DFT results

compound, symmetry, functional, result, observed
NaSi₂N₃, Cmc2₁, r2SCAN+rVV10, formation enthalpy -1.27 eV per atom, -
ordered Cd₀.₂₅Zn₀.₇₅Te, P-43m, "a calculation of effective masses (r2SCAN on HSE06's structure, without spin-orbit coupling)", energy separation between the CBM and the opposite-spin conduction band edge 0.00 eV; energy separation to the next conduction band at the CBM 1.07 eV; smallest energy separation to the next band among states near the valence band maximum 0.00 eV; mh* along the lightest direction 0.57 m_0; mh* along the heaviest direction 0.57 m_0; magnitude of the exchange splitting of the valence band edge 0.00 eV, -
Hf₆CN₂, P-31m, r²SCAN, G-modulus 81 GPa; elastic modulus (E) 209 GPa, -
CrVO4-type TlPO₄, -, r2SCAN+rVV10, volume 12.9 Å³/atom, volume 12.73 Å³/atom (diffraction)